Q: What does r2SCAN meta-GGA give for zirconium hafnium sulfide (Zr$_{4}$HfS$_{10}$) in Immm, no. 71 (remark: doubtful: the gap is so narrow that the bands may be crossed or inverted)?
A: The computed minimum direct band gap is 0.106 eV.

Task: estimate the HSE06 hybrid DFT result for MoSeTe in P$\bar{6}$m2, no. 187 ((0001) in-plane biaxial strain of +1.5%).
Answer: computed minimum direct band gap 1.361 eV

Task: estimate the DFT (PBE) result for a sheet of WMoS4 (-1% biaxial strain in its plane).
Answer: computed minimum direct band gap 1.830 eV

Task: estimate the PBEsol+SOC result for AsFMg$_{2}$ in R3m, no. 160.
Answer: computed minimum direct band gap 0.833 eV

Q: What does rev-vdW-DF2 give for STe$_{7}$W$_{4}$ in Cm, no. 8?
A: The computed minimum direct band gap is 0.810 eV.

Task: estimate the GW (G0W0 from PBE) result for aluminum gallium nitride (Al$_{3}$GaN$_{4}$) in Pm$\bar{3}$m, no. 221 (pressure: 12 GPa).
Answer: computed minimum direct band gap 3.952 eV
Experimentally, Al0.75Ga0.25N (alloy, wurtzite, P63mc) has a band gap of 5.25 eV (film, 300 K, deep-UV photoluminescence).

Task: estimate the revPBE+D3 result for magnesium cadmium zinc oxide (MgCdZnO$_{3}$) in P3m1, no. 156.
Answer: computed minimum direct band gap 0.617 eV

Q: What does HSE06 hybrid DFT give for Mo$_{2}$STe$_{3}$ in P3m1, no. 156 ((0001) in-plane biaxial strain of -1%)?
A: The computed minimum direct band gap is 1.065 eV.

Task: estimate the DFT (PBE) result for lead zirconate titanate 50/50 (Pb$_{2}$ZrTiO$_{6}$) in R3m, no. 160 (-2% [0001] uniaxial strain).
Answer: computed minimum direct band gap 2.686 eV

Q: What does r2SCAN meta-GGA give for AlNbO4 in Pbcn (+2.4% biaxial strain in the (001) plane, other dimensions held)?
A: The computed minimum direct band gap is 3.211 eV.

Task: estimate the DFT (PBEsol) result for titanium orthosilicate (TiSiO$_{4}$) in P2, no. 3 (-0.8% [010] uniaxial strain).
Answer: computed minimum direct band gap 4.025 eV

Q: What does DFT (PBEsol) give for GeIn$_{2}$O$_{7}$Si in Cm, no. 8 (+2% [010] uniaxial strain)?
A: The computed minimum direct band gap is 2.415 eV.